Al4Nb2Y (I4/mmm, tetragonal) by mBEEF -> atomic volume 18.3 Å3/atom
WAlScO6 (P-31c, trigonal) by PBEsol -> atomic volume 10.4 Å3/atom
Cd2ZnSe3 (P3m1, trigonal) by PET-OMat-S+D3(BJ) (machine-learned potential) -> atomic volume 26.6 Å3/atom
Cd4HgSeTe4 (R3m, rhombohedral) by LDA -> atomic volume 32.4 Å3/atom
PbSi2Ge (Cm, monoclinic) by HSE06 -> atomic volume 25.1 Å3/atom
Ag2CdGeS4 (I-4) by HSE06 -> atomic volume 23.3 Å3/atom
MnO2 (Pnnm, orthorhombic), at 4.5 GPa by AM05 -> atomic volume 9.0 Å3/atom [expt.: MnO2 (P42/mnm) at ambient pressure: volume 9.25 Å³/atom (diffraction)]
Li2PbGeS4 (I-42m) by PBEsol -> atomic volume 20.3 Å3/atom
PtNa2 (Fm-3m, cubic) by PET-MAD-S 1.6+D3(BJ) (machine-learned potential) -> atomic volume 24.5 Å3/atom
TlAgTe (P-6m2, hexagonal) by PET-OMat-S (machine-learned potential) -> atomic volume 31.5 Å3/atom [expt.: TlAgTe (Pnma): volume 27.44 Å³/atom (diffraction)]
Be3Cd3Se4Te2 (P3m1, trigonal) by r²SCAN -> atomic volume 24.7 Å3/atom
Al6CuBa (P4/mmm, tetragonal) by r²SCAN -> atomic volume 20.4 Å3/atom
KTlI2 (R3m), +1.5% uniaxial strain along [11-20] by HSE06 -> atomic volume 45.9 Å3/atom
LiMn3S4F2 (P-3m1), +1% uniaxial strain along [11-20] by rVV10 -> atomic volume 16.1 Å3/atom
WInO4 (P21/c), -2.4% uniaxial strain along [100] by HSE06 -> atomic volume 11.9 Å3/atom
CrB-type YGe by r²SCAN -> atomic volume 22.7 Å3/atom
Cu3Ni (Cmmm, orthorhombic) by EAM (force field) -> atomic volume 11.7 Å3/atom
Sc3InAl2N6 (P-3m1) by LDA -> atomic volume 10.2 Å3/atom
AlCuTe2 (I-42d, tetragonal), -3% biaxial strain in the (100) plane by PBEsol -> atomic volume 26.1 Å3/atom
AlLaCaSi (Amm2, orthorhombic) by PET-OMat-S (machine-learned potential) -> atomic volume 26.7 Å3/atom
InZnLa2 (Pmm2, orthorhombic) by r²SCAN+rVV10 -> atomic volume 27.4 Å3/atom
ZnRhTi (P4mm, tetragonal) by r²SCAN+rVV10 -> atomic volume 14.3 Å3/atom
Y2LuAlO (P4/mmm), at 5 GPa by optB86b-vdW -> atomic volume 19.3 Å3/atom
Cr7Ge (Pm-3) by HISS -> atomic volume 11.3 Å3/atom